Crystal, Space group, System, measured, Functional, Remark, Cell volume per atom [Å³ per atom]
intermetallic Ta6V6PdPt3, "R3, no. 146", -, -, DFT (r2SCAN), -, 15.6
Ba2Ge2AsP3, C2, -0.8% uniaxial strain along [001], -, hybrid DFT (HSE06), -, 26.4
intermetallic FeCo2Pt5, "Amm2, no. 38", -, -, DFT-PBEsol, -, 13.7
intermetallic Ag7Cu, "P4/mmm, no. 123", -1% equibiaxial strain in (110), -, DFT (r2SCAN), -, 16.5
V2OF5, "C2, no. 5", -, -, SevenNet-l3i5 (machine-learned potential), -, 13.8
magnesium mercury selenide MgHg2Se3, "Cc, no. 9", -, -, SevenNet-0 (machine-learned potential), -, 29.6
intermetallic MgZr2Pt9, "P4/mmm, no. 123", +1% equibiaxial strain in (110), -, DFT (r2SCAN), -, 16.1
ScInTeS5, "P1, no. 1", -, -, MACE-MPA-0 (machine-learned potential), -, 30.2
iron niobium sulfide FeNb2S6, "Cm, no. 8", uniaxial strain ε = +0.8% along [010], -, r2SCAN+rVV10, -, 18.4
intermetallic PdNi3, "I4/mmm, no. 139", -, -, PET-OMat-S (machine-learned potential), -, 12.0
MgCdCoAs2O8, "P1, no. 1", +1.6% equibiaxial strain in (001), -, DFT-PBEsol, -, 13.0
yttrium manganese iron silicide YMnFeSi2, "F222, no. 22", "ordered, space group F222", -, PET-OMat-S (machine-learned potential), -, 15.3
MnCo2Pb, Fm-3m, -, -, DFT-PBEsol, -, 13.5
intermetallic KNa2Bi, "Pmmn, no. 59", -, -, DFT-PBEsol, -, 34.4
InAlBAs3, Pm, Pm order with 67% unlike pairs, -, DFT-PBEsol, -, 21.1
Pb2SeTe, "P4/mmm, no. 123", -, -, DFT (r2SCAN), -, 32.3
HgO, P3221, -1.5% biaxial strain in the (10-10) plane, unstrained HgO (Imm2): volume = 16.13 Å³/atom (diffraction), rev-vdW-DF2, -, 16.4
SnCd3STe3, "P3m1, no. 156", +0.8% equibiaxial strain in (11-20), -, MS0, -, 33.9
CH6BF4N3, "R3m, no. 160", pressure: 1 GPa, CH6BF4N3 (R3m) at ambient pressure: volume = 9.73 Å³/atom (diffraction), HSE06+D3, "doubtful: the pseudopotential, basis or grid may have caused an error", 8.5
V6AlSn, R-3, -, -, r2SCAN+D3(BJ)-ATM, -, 14.2
C2Si3, Imma, at 3 GPa, -, MEAM (force field), doubtful: it relaxed to a cell whose proportions differ from the given one's by over 8%, 12.4
In2Al4P3Sb3, P-4m2, -, -, DFT-PBEsol, -, 26.1
titanium vanadium platinum silicide Ti3VPt2Si3, "P3m1, no. 156", -, -, DFT-PBEsol, -, 16.6
A-type scandium oxide, -, -, "Sc2O3 (Ia-3): volume = 11.89 Å³/atom (296 K, diffraction)", rigid-ion Morse (force field), -, 11.7